GFN1-xTB (tight binding) run on WS3 [Pm-3m, No. 221], +4.5% biaxial strain in the (001) plane (remark: without LO-TO splitting) finished: highest Γ-point phonon frequency = 440 cm⁻¹
PET-OMat-S+D3(BJ) (machine-learned potential) run on AlIn3NSb3 [R3m, No. 160] (remark: without LO-TO splitting) finished: highest Γ-point phonon frequency = 599 cm⁻¹
LDA run on ordered AlAs0.5Sb0.5 [R3m, No. 160], +3% shear strain between [1-100] and [0001] (remark: without LO-TO splitting) finished: highest Γ-point phonon frequency = 361 cm⁻¹
PBEsol run on Ta3Al [Pm-3n], on the lattice of W3Al (remark: without LO-TO splitting) finished: highest Γ-point phonon frequency = 356 cm⁻¹
PET-OMat-S (machine-learned potential) run on MoCoSi [F-43m] (remark: without LO-TO splitting) finished: highest Γ-point phonon frequency = 318 cm⁻¹
PBE run on B1 LiH, +1.5% uniaxial strain along [110] (remark: without LO-TO splitting) finished: highest Γ-point phonon frequency = 610 cm⁻¹; vs experiment: unstrained LiH (Fm-3m): highest zone-centre phonon 592.4 cm⁻¹
optB88-vdW run on Rb2Sn2O5 [P4/mmm] (remark: without LO-TO splitting) finished: highest Γ-point phonon frequency = 643 cm⁻¹
PET-OMAD-S (machine-learned potential) run on ordered W0.5Mo0.5 [Cmmm, No. 65] (remark: without LO-TO splitting) finished: highest Γ-point phonon frequency = 239 cm⁻¹
Stillinger-Weber (force field) run on CdZnSeTe [P3m1] (remark: without LO-TO splitting) finished: highest Γ-point phonon frequency = 298 cm⁻¹
PBE run on B2 CoAl, +2% biaxial strain in the (001) plane (remark: without LO-TO splitting) finished: highest Γ-point phonon frequency = 312 cm⁻¹
MACE-MPA-0+D3(BJ) (machine-learned potential) run on GaN, +3% biaxial strain in the (11-20) plane (remark: without LO-TO splitting) finished: highest Γ-point phonon frequency = 627 cm⁻¹; vs experiment: unstrained GaN (P63mc): highest zone-centre phonon 692 cm⁻¹ (300 K, inelastic x-ray scattering)
PET-OMAD-S (machine-learned potential) run on Ga2CS [P3m1, No. 156], +3% biaxial strain in the (0001) plane (remark: without LO-TO splitting) finished: highest Γ-point phonon frequency = 612 cm⁻¹
rigid-ion Morse (force field) run on SnGe2SiO8 [Cmm2, No. 35] (remark: without LO-TO splitting) finished: highest Γ-point phonon frequency = 965 cm⁻¹
PBE run on layered hexagonal ScN (remark: without LO-TO splitting) finished: highest Γ-point phonon frequency = 500 cm⁻¹; vs experiment: ScN (Fm-3m): highest zone-centre phonon 340.7 cm⁻¹ (film, spectroscopic ellipsometry)
MACE-MPA-0 (machine-learned potential) run on CdPdO2 [P4/mmm, No. 123] (remark: without LO-TO splitting) finished: highest Γ-point phonon frequency = 573 cm⁻¹
MACE-MPA-0 (machine-learned potential) run on BaSrZr2O6 [Pmm2, No. 25] (remark: without LO-TO splitting) finished: highest Γ-point phonon frequency = 746 cm⁻¹
r2SCAN+rVV10+SOC run on CuAu-ordered InGaP2 [P-4m2] (remark: without LO-TO splitting) finished: highest Γ-point phonon frequency = 349 cm⁻¹; vs experiment: InGaP2 (alloy, F-43m): highest zone-centre phonon 372 cm⁻¹ (infrared transmission)
SevenNet-l3i5 (machine-learned potential) run on B2 TiPt [Pm-3m] (remark: without LO-TO splitting) finished: highest Γ-point phonon frequency = 51 cm⁻¹
PET-OMat-S (machine-learned potential) run on Ni2HfSnO6 [R3] (remark: without LO-TO splitting) finished: highest Γ-point phonon frequency = 646 cm⁻¹
r²SCAN run on LaB6 [Pm-3m, No. 221] (remark: without LO-TO splitting) finished: highest Γ-point phonon frequency = 1257 cm⁻¹; vs experiment: highest zone-centre phonon 1258 cm⁻¹ (single crystal, A1g mode, highest of the Raman-active modes, Raman scattering)
PBEsol run on MgZnSi2O6 [R3, No. 146] (remark: without LO-TO splitting) finished: highest Γ-point phonon frequency = 773 cm⁻¹
PBEsol run on Ga5AlN6 [R3] (remark: without LO-TO splitting) finished: highest Γ-point phonon frequency = 686 cm⁻¹
SevenNet-l3i5 (machine-learned potential) run on ScPb2TaO6 [Amm2, No. 38], +2.4% biaxial strain in the (010) plane (remark: without LO-TO splitting) finished: highest Γ-point phonon frequency = 666 cm⁻¹; vs experiment: unstrained ScPb2TaO6 (Fm-3m): highest zone-centre phonon 830 cm⁻¹ (Raman scattering)
PET-OMAD-S+D3(BJ) (machine-learned potential) run on ordered Ga0.2Al0.8P [Cm, No. 8] (remark: without LO-TO splitting) finished: highest Γ-point phonon frequency = 448 cm⁻¹